Computed values

AM05 run on AlGaIn2O6 (R3, #146) finished: average volume per atom = 11 Å³ per atom
PET-MAD-S 1.6+D3(BJ) (machine-learned potential) run on CSc2Se (P3m1, #156) finished: average volume per atom = 21 Å³ per atom
PBEsol run on Mg2GeSiN4 (Pc) finished: average volume per atom = 11 Å³ per atom
PBEsol run on CdF4Sr (R-3m, #166) finished: average volume per atom = 14 Å³ per atom
MACE-MPA-0 (machine-learned potential) run on molybdenum diphosphide (C2/m, #12) finished: average volume per atom = 15 Å³ per atom
SevenNet-0 (machine-learned potential) run on Cd5S6Zn (P31m, #157) finished: average volume per atom = 25 Å³ per atom
MACE-MPA-0 (machine-learned potential) run on GeHf2O8Sn (I-4m2, #119) finished: average volume per atom = 13 Å³ per atom
PET-OMAD-S (machine-learned potential) run on vacancy-ordered double perovskite rubidium hexachlorostannate finished: average volume per atom = 29 Å³ per atom [experimental value: volume 28.94 Å³/atom (diffraction)]
r²SCAN run on double perovskite barium nickel tungstate finished: average volume per atom = 13 Å³ per atom [experimental value: volume 13.11 Å³/atom (diffraction)]
MACE-MPA-0 (machine-learned potential) run on AlAs2GaIn2N2 (Pm, #6) finished: average volume per atom = 19 Å³ per atom
MACE-MPA-0 (machine-learned potential) run on AlN2W (P3m1, #156) finished: average volume per atom = 11 Å³ per atom
PBEsol run on antifluorite Na2Se (Fm-3m) finished: average volume per atom = 26 Å³ per atom [experimental value: volume 26.31 Å³/atom (diffraction)]
SevenNet-l3i5+D3(BJ) (machine-learned potential) run on Hf3Zr2S10 (C2/m) finished: average volume per atom = 22 Å³ per atom
r2SCAN+D3(BJ) run on BN (F-43m) finished: average volume per atom = 6 Å³ per atom [experimental value: volume 5.91 Å³/atom (diffraction)]
SevenNet-0 (machine-learned potential) run on GeO4Si (Cmmm, #65) finished: average volume per atom = 9 Å³ per atom
CHGNet 0.3.0 (machine-learned potential) run on Sn (Ia-3) finished: average volume per atom = 34 Å³ per atom [experimental value: Sn (I41/amd): volume 27.05 Å³/atom (diffraction)]
PBEsol run on Nb2MoSi6 (C222) finished: average volume per atom = 14 Å³ per atom
WC run on HfS8Ti3 (Cmmm, #65) finished: average volume per atom = 20 Å³ per atom
revPBE+D3(BJ) run on MgO2Zn (P4/mmm, #123) finished: average volume per atom = 10 Å³ per atom
PBE+D3 run on BrClCsRb (P4/mmm, #123) finished: average volume per atom = 45 Å³ per atom
PET-MAD-S 1.6 (machine-learned potential) run on Si4CSn3 (Pmm2) finished: average volume per atom = 22 Å³ per atom
PET-MAD-S 1.6 (machine-learned potential) run on marcasite-type copper diselenide finished: average volume per atom = 20 Å³ per atom [experimental value: volume 20.40 Å³/atom (diffraction)]
PBE+D3(BJ) run on hafnium tetrachloride (P2/c, #13) finished: average volume per atom = 27 Å³ per atom [experimental value: volume 27.35 Å³/atom (diffraction)]
PBE run on Ti3WCN (C2) finished: average volume per atom = 13 Å³ per atom
SevenNet-l3i5 (machine-learned potential) run on ClK2PPb (Cmmm, #65) (remark: doubtful: it relaxed to a cell whose proportions differ from the given one's by over 8%) finished: average volume per atom = 35 Å³ per atom
PET-OMAD-S (machine-learned potential) run on In2AlGaS6 (R3) finished: average volume per atom = 20 Å³ per atom
LDA run on cubic perovskite CsCaCl3 (Pm-3m) finished: average volume per atom = 29 Å³ per atom
MACE-MPA-0 (machine-learned potential) run on AlAsGaSb (P3m1, #156) finished: average volume per atom = 27 Å³ per atom
WC run on potassium (Im-3m, #229) (remark: doubtful: the pseudopotential, basis or grid may have caused an error) finished: average volume per atom = 63 Å³ per atom [experimental value: volume 71.77 Å³/atom (66 K, diffraction)]
SevenNet-0+D3(BJ) (machine-learned potential) run on AsGaInP (P3m1, #156) finished: average volume per atom = 24 Å³ per atom
Stillinger-Weber (force field) run on CdHgTe2 (Cm, #8) finished: average volume per atom = 34 Å³ per atom
MACE-MPA-0 (machine-learned potential) run on AsNiP (Pca21, #29) finished: average volume per atom = 15 Å³ per atom